First-principles data

DFT-r2SCAN run on Cu1 Si1 Zr1 in I4/mmm, No. 139 finished: enthalpy of formation = -0.70 eV per atom
DFT-r2SCAN run on Au5 La1 in F-43m, No. 216 finished: enthalpy of formation = -0.53 eV per atom
r2SCAN+rVV10 run on Cd1 P2 Si1 in Pmc2₁, No. 26 finished: enthalpy of formation = -0.22 eV per atom [measured: Cd1 P2 Si1 (I-42d): formation enthalpy = -108.8 kJ/mol, or -0.2819 eV/atom]
DFT-r2SCAN run on In1 Ir2 La2 in P4/mbm, No. 127 finished: enthalpy of formation = -0.71 eV per atom
r2SCAN+rVV10 run on Li1 Mg1 N1 in R-3m, No. 166 finished: enthalpy of formation = -0.78 eV per atom
DFT-r2SCAN run on As1 B1 Si2 in I-42d, No. 122 finished: enthalpy of formation = -0.10 eV per atom
DFT-r2SCAN run on La₂CH in R-3m, No. 166 finished: enthalpy of formation = -0.40 eV per atom
r2SCAN+U+rVV10 run on O1-NiO2 in P-3m1 finished: enthalpy of formation = -0.67 eV per atom
DFT-r2SCAN run on Co1 H4 Th1 in P2₁/m, No. 11 finished: enthalpy of formation = -0.43 eV per atom
r2SCAN+rVV10 run on K1 S4 Ta1 Tl2 in I-42m, No. 121 finished: enthalpy of formation = -1.01 eV per atom
r2SCAN+rVV10 run on CsBr3 in Pnma finished: enthalpy of formation = -1.10 eV per atom [measured: formation enthalpy = -432.6 kJ/mol (298.15 K, National Bureau of Standards evaluation of measurements)]
DFT-r2SCAN run on B2 Ir2 Ti2 V1 in Cmmm, No. 65 finished: enthalpy of formation = -0.86 eV per atom
DFT-r2SCAN run on ordered Ba₀.₅Sr₀.₅MgS₂ in Cm, No. 8 finished: enthalpy of formation = -2.01 eV per atom
r2SCAN+rVV10 run on As1 Te1 Zr1 in P4/nmm, No. 129 finished: enthalpy of formation = -0.98 eV per atom
DFT-r2SCAN run on Ga1 H1 La1 in Cmcm, No. 63 finished: enthalpy of formation = -0.74 eV per atom
DFT-r2SCAN run on Cs3(PF6)2I in R-3c finished: enthalpy of formation = -2.90 eV per atom